Computed values

Al3GaO6 in R3, at 12 GPa | GW (G₀W₀@PBE) | calculated band-gap energy 7.99 eV; vs measured: Al3GaO6 (alloy, R-3c): band gap 7.88 eV (film, XPS energy-loss onset)